Calculated properties

wadsleyite (Mg2SiO4) (#74) by r²SCANh → calculated smallest direct gap 6.495 eV, median photon energy of the optical transitions 14.53 eV; vs expt.: Mg2SiO4 (forsterite, Pnma): band gap = 8.7 eV (300 K, normal-incidence specular reflectance)
GeBiSbSe4, sheet by GLLB-SC → calculated smallest direct gap 1.310 eV
orthorhombic K2SiAsP (#46) by HSE06 hybrid DFT → calculated smallest direct gap 2.360 eV
Cu2CaGeTe4 (I-4) by B1WC → calculated smallest direct gap 0.765 eV
tetragonal Zn4CdSSe4 (#119) by HSE06 hybrid DFT → calculated smallest direct gap 2.313 eV
triclinic InAlAg2STe3 (#1) by DFT-LDA → calculated smallest direct gap 0.614 eV
rhombohedral Mg2Pb3Se5 (#166), in the unit cell of Pb3Cd2Se5 by HSE06 hybrid DFT → calculated smallest direct gap 1.104 eV
F (Fmmm), at 2 GPa by HSE06+D3 → calculated smallest direct gap 5.628 eV, harmonic average of the effective mass of holes over crystal directions 3.148 m0
tetragonal Zr4N2O5 (#108), (110) in-plane biaxial strain of +2% by DFT (PBEsol) → calculated smallest direct gap 2.479 eV
Sr2Te3 (P-1), on the lattice of Sr2Se3 by HISS → calculated smallest direct gap 1.117 eV, harmonic average of the effective mass of holes over crystal directions 0.212 m0
cubic TaPb2AlO6 (#225) by DFT (PBEsol) → calculated smallest direct gap 2.616 eV
tetragonal Bi2O2Se (#139), uniaxial strain ε = -1.5% along [100] by LAK → calculated smallest direct gap 1.695 eV
PbCdSe2 (Pmmn) by rev-vdW-DF2 → calculated smallest direct gap 0.800 eV
In2PbZrO6 (R3) by mBJ → calculated smallest direct gap 4.094 eV
triclinic C4H5F3O3 (#2), under 6 GPa pressure by N12-SX → calculated smallest direct gap 6.806 eV
Cs2HgSe2 (C2/m) by MN12-SX → calculated smallest direct gap 2.083 eV; vs expt.: Cs2HgSe2 (Pbam): optical gap = 2.9 eV (powder, diffuse reflectance onset)
orthorhombic Zn2BaO3 (#71), in the unit cell of SrZn2O3 by WC → calculated smallest direct gap 2.109 eV
monoclinic SOCl2 (#14), under 1 GPa pressure by HSE06+D3(BJ) → calculated smallest direct gap 4.706 eV
trigonal ordered SnTe0.25S1.75 (#156) by evGW0@r²SCAN → calculated smallest direct gap 1.810 eV
rhombohedral Al4CdSb4Se (#160), uniaxial strain ε = -1.2% along [11-20] by DFT (PBEsol) → calculated smallest direct gap 0.672 eV
SnGeSSe3 (P3m1), +2.4% biaxial strain in the (0001) plane by HSE06+D3 → calculated smallest direct gap 1.079 eV, strain-induced change in total energy 12.01 meV/atom, mean in-plane stress σ∥ (positive = tensile) 3.275 GPa
orthorhombic AlGa4As2Sb3 (#44) by CAM-B3LYP → calculated smallest direct gap 3.456 eV
orthorhombic GaSnBO4 (#62) by B3LYP → calculated smallest direct gap 4.592 eV
rhombohedral AlZn3ScO6 (#160), under 1.5 GPa pressure by HSE06 hybrid DFT → calculated smallest direct gap 3.900 eV
trigonal Zn3Hg2Pb3S8 (#156) by HSE06 hybrid DFT → calculated smallest direct gap 1.483 eV
monoclinic Al4In2PSb5 (#8) by mBJ → calculated smallest direct gap 0.959 eV
CdAuF5 (P-1), -1.5% biaxial strain in the (001) plane by GW (G0W0 from HSE06) → calculated smallest direct gap 7.124 eV
trigonal Sn3S5Te (#157) by r²SCAN+D3(BJ) → calculated smallest direct gap 1.431 eV
tetragonal Nb2BiInO8 (#82) by HSE06 hybrid DFT → calculated smallest direct gap 4.225 eV, harmonic average of the effective mass of holes over crystal directions 1.491 m0
monoclinic Na2Se5 (#12), +2.25% shear deformation between [001] and [010] by GW (G0W0 from HSE06) → calculated smallest direct gap 1.946 eV, median photon energy of the optical transitions 3.817 eV
monoclinic C4H3BrN2 (#14), under 3 GPa pressure by DD-r²SCANH → calculated smallest direct gap 5.452 eV
Al6Te2Se3S (P3m1), +2% biaxial strain in the (0001) plane, other dimensions held by TM → calculated smallest direct gap 1.657 eV